When D022 TaPd3 (space group I4/mmm) is calculated with r²SCAN, the volume per atom is 15.2 Å^3/atom. In experiments on it, the volume is 15.01 Å³/atom (diffraction).
We ran PBEsol on Zn3(PO4)2 (space group P-1, no. 2) and found that its volume per atom is 11.1 Å^3/atom. Measurements on Zn3(PO4)2 (C2/c) find a volume of 12.80 Å³/atom (diffraction).
When Ca2AcMg4Ge4 (space group Immm, no. 71) is calculated with r²SCAN, the volume per atom is 23.3 Å^3/atom.
When K5Na(IO3)6 (space group P1, no. 1) is calculated with r²SCAN, the volume per atom is 17.5 Å^3/atom.
We ran r²SCAN+rVV10 on PoOBr2 (space group Cmcm) and found that its volume per atom is 26.5 Å^3/atom.
When ordered Ba0.5Ca0.5NiSi (space group Pmc21, no. 26) is calculated with r²SCAN, the volume per atom is 22.0 Å^3/atom.
We ran PBE on LiLaSn (space group F-43m) and found that its volume per atom is 27.0 Å^3/atom.
When NaAuSn (space group Pnma) is calculated with r²SCAN, the volume per atom is 23.3 Å^3/atom. As measured, it has a volume of 22.83 Å³/atom (diffraction).